DFT results

Crystal & Space group & Case & Functional & Remark & Result & experiment \\
\hline
K2GeBr4 & C2/m & - & r2SCAN meta-GGA & - & lowest q = 0 optical phonon frequency ν_opt (minus sign if imaginary) -71.62 cm-1 & - \\
monoclinic Cd2ZnSTe2 & No. 8 & - & r2SCAN meta-GGA & - & volume 29.4 Å3/atom & - \\
trigonal magnesium mercury zinc sulfide MgHg2Zn3S6 & No. 156 & - & GGA-PBEsol & - & Debye temperature (elastic) 248.8 K & - \\
trigonal GaB2N3 & No. 156 & - & GGA-PBEsol & - & lowest q = 0 optical phonon frequency ν_opt (minus sign if imaginary) 200.3 cm-1 & - \\
orthorhombic calcium germanide CaGe & No. 63 & in the unit cell of CaSn & DFT-LDA & without LO-TO splitting & ω_max(Γ) 164 cm-1 & - \\
FrBiF6 & R-3 & - & GGA-PBEsol & - & heat of formation -2.22 eV per atom & - \\
monoclinic sodium lanthanum rubidium telluride NaLa2RbTe4 & No. 10 & - & B3LYP & - & Debye temperature (elastic) 164.0 K & - \\
tetragonal Ba4Se3Te & No. 139 & under uniaxial strain of +0.5% in the [110] direction & r2SCAN meta-GGA & - & strain energy per atom 0.135 meV atom⁻¹; uniaxial stress (tension positive) 0.225 GPa & - \\
tetragonal titanium zirconium tin arsenide TiZrSn2As2 & No. 99 & - & GGA-PBEsol & - & heat of formation -0.45 eV per atom & - \\
Mg3BN3 & P4/mmm & +1.2% shear strain between [110] and [001] & HSE06 hybrid DFT & - & theoretical electronic band gap 1.26 eV & - \\
rhombohedral In3AlP3As & No. 160 & - & HSE06 hybrid DFT & - & theoretical electronic band gap 1.33 eV & - \\
gallium(III) arsenide (GaAs) & - & sheared by +6.75% between the [001] and [110] axes & bond-order (force field) & without LO-TO splitting & ω_max(Γ) 307 cm-1 & unstrained GaAs (F-43m): highest zone-centre phonon = 267.5 cm⁻¹ (zone-centre TO phonon) \\